| compound | symmetry | functional | remark | result | experiment |
|---|---|---|---|---|---|
| cubic Mn4CoNi3 | Im-3m | r²SCAN | - | largest atomic moment 3.62 μB; magnetisation 2.26 T; size of the spin polarisation at Fermi level 84 %; lead of parallel spins over the best other order 133 meV per magnetic atom | - |
| monoclinic Ni(ClO4)Cl | C2/c | r2SCAN+U | - | largest atomic moment 1.71 μB; magnetisation 0.00 T; lead of parallel spins over the best other order -1 meV per magnetic atom | - |
| tetragonal CuMnTe2 | I-42d | r²SCAN | - | largest atomic moment 4.20 μB; magnetisation 0.42 T; size of the spin polarisation at Fermi level 100 %; lead of parallel spins over the best other order 74 meV per magnetic atom | - |
| rhombohedral TaSi2N4 | R3m | r²SCAN | the magnetic order is undecided | largest atomic moment 0.30 μB; magnetisation 0.14 T; size of the spin polarisation at Fermi level 76 %; lead of parallel spins over the best other order 0.0 meV per magnetic atom | - |
| LiMgMn2GeAs | P4mm | r²SCAN | - | largest atomic moment 3.68 μB; magnetisation 0.00 T; size of the spin polarisation at Fermi level 0.00 %; lead of parallel spins over the best other order -301 meV per magnetic atom | - |
| hexagonal V4Au5N3 | P-6m2 | r²SCAN | - | largest atomic moment 1.21 μB; lead of parallel spins over the best other order -31.3 meV per magnetic atom | - |
| double perovskite bismuth iron chromium oxide | - | HSE06 | - | largest atomic moment 3.97 μB; magnetisation 0.19 T; lead of parallel spins over the best other order -21 meV per magnetic atom | - |
| cubic CrB4O6N | F-43m | r2SCANh | - | largest atomic moment 2.39 μB; magnetisation 0.00 T; lead of parallel spins over the best other order -9 meV per magnetic atom | - |
| orthorhombic EuZnIn | Pnma | r²SCAN | - | largest atomic moment 6.85 μB; magnetisation 0.00 T; size of the spin polarisation at Fermi level 0.00 %; lead of parallel spins over the best other order -7 meV per magnetic atom | EuZnIn (alloy, Imma): saturation moment per atom = 2.333 μB (in a saturating field, 5 K, magnetisation) |
| orthorhombic CaMoO3 | - | r2SCAN+U | - | largest atomic moment 1.02 μB; magnetisation 0.00 T; lead of parallel spins over the best other order -62 meV per magnetic atom | - |
| trigonal Sr3FeVReO9 | P-3m1 | r²SCAN | - | largest atomic moment 3.73 μB; magnetisation 0.27 T; size of the spin polarisation at Fermi level 37 %; lead of parallel spins over the best other order 11 meV per magnetic atom | - |
| tetragonal Tb5Fe12Sb7 | P4/mmm | r²SCAN | 4f moments left out; the magnetic order is undecided | largest atomic moment 3.10 μB; magnetisation 0.78 T; size of the spin polarisation at Fermi level 26 %; lead of parallel spins over the best other order 0.0 meV per magnetic atom | - |
| orthorhombic La6TiRu2N9 | Immm | r²SCAN | - | largest atomic moment 0.86 μB; magnetisation 0.00 T; size of the spin polarisation at Fermi level 0.00 %; lead of parallel spins over the best other order -63 meV per magnetic atom | - |
| hexagonal La3BeTiS7 | P63 | r²SCAN | the magnetic order is undecided | largest atomic moment 0.44 μB; magnetisation 0.00 T | - |
| tetragonal Mn2Fe3Ni3 | P4/mmm | r²SCAN | - | largest atomic moment 3.75 μB; magnetisation 2.29 T; size of the spin polarisation at Fermi level 52 %; lead of parallel spins over the best other order 38 meV per magnetic atom | - |
| monoclinic Nb2V2O5 | C2/m | r2SCAN+U | - | largest atomic moment 2.24 μB; magnetisation 0.00 T; lead of parallel spins over the best other order -188.6 meV per magnetic atom | - |
| rhombohedral CoNi | R-3m | r²SCAN | - | largest atomic moment 1.96 μB; magnetisation 1.39 T; size of the spin polarisation at Fermi level 73 %; lead of parallel spins over the best other order 95 meV per magnetic atom | CoNi (Fm-3m): ordered moment = 1.8 μB (for Co, neutron diffraction), saturation moment per atom = 1.2 μB (extrapolated to 0 K and infinite field, magnetic induction) |
| triclinic Ag2CuO4 | P-1 | r2SCAN+U | - | largest atomic moment 0.57 μB; magnetisation 0.00 T; lead of parallel spins over the best other order -7 meV per magnetic atom | - |
| tetragonal AlTa2O6 | P42/mnm | r2SCAN+rVV10 | - | largest atomic moment 0.18 μB; magnetisation 0.00 T; lead of parallel spins over the best other order -11 meV per magnetic atom | - |
| orthorhombic Rb2Tl2HgMn5Te8 | Pba2 | r2SCAN+rVV10 | - | largest atomic moment 4.30 μB; magnetisation 0.00 T; lead of parallel spins over the best other order -216 meV per magnetic atom | - |
| LiNiSbO4 | Pmc21 | r2SCAN+U | - | largest atomic moment 1.70 μB; magnetisation 0.00 T; lead of parallel spins over the best other order -2 meV per magnetic atom | - |
| rhombohedral TlCuF6 | R-3 | r2SCAN+U | - | largest atomic moment 1.23 μB; magnetisation 0.00 T; lead of parallel spins over the best other order -4 meV per magnetic atom | - |
| trigonal Ti2W | P-3m1 | r²SCAN | - | largest atomic moment 0.44 μB; magnetisation 0.00 T; size of the spin polarisation at Fermi level 0.00 %; lead of parallel spins over the best other order -11 meV per magnetic atom | - |
| V2Mn5Co2Ga3 | Immm | r²SCAN | - | largest atomic moment 3.56 μB; magnetisation 0.17 T; size of the spin polarisation at Fermi level 38 % | - |
| Ti4N3 | Pm-3m | r²SCAN | - | largest atomic moment 0.24 μB; magnetisation 0.19 T; size of the spin polarisation at Fermi level 19 %; lead of parallel spins over the best other order 7 meV per magnetic atom | - |
| NaFe(SeO3)2 | P-3m1 | r²SCAN | - | largest atomic moment 3.95 μB; magnetisation 0.00 T; lead of parallel spins over the best other order -26 meV per magnetic atom | - |
| orthorhombic CuMgVO4(OH) | P212121 | r²SCAN | - | largest atomic moment 0.67 μB; magnetisation 0.00 T; lead of parallel spins over the best other order -1 meV per magnetic atom | - |
| Ce3Be3Cr2O12 | Ia-3d | r2SCAN+U | - | largest atomic moment 2.38 μB; magnetisation 0.33 T; lead of parallel spins over the best other order 4 meV per magnetic atom | - |
| tetragonal Ca2Pr4Zn3 | I4/mmm | r²SCAN | 4f moments left out; the magnetic order is undecided | largest atomic moment 0.22 μB; magnetisation 0.00 T; size of the spin polarisation at Fermi level 0.00 %; lead of parallel spins over the best other order -8 meV per magnetic atom | - |
| cubic V3O4 | I-43m | r²SCAN | - | largest atomic moment 1.61 μB; magnetisation 0.00 T; lead of parallel spins over the best other order -174 meV per magnetic atom | - |
| orthorhombic Fe5Ir3 | Cmmm | r²SCAN | - | largest atomic moment 3.28 μB; magnetisation 2.04 T; size of the spin polarisation at Fermi level 37 %; lead of parallel spins over the best other order 115 meV per magnetic atom | - |
| LiCu2Mn6Te9 | Pmmn | r²SCAN | - | largest atomic moment 4.11 μB; magnetisation 0.00 T; size of the spin polarisation at Fermi level 0.00 %; lead of parallel spins over the best other order -71 meV per magnetic atom | - |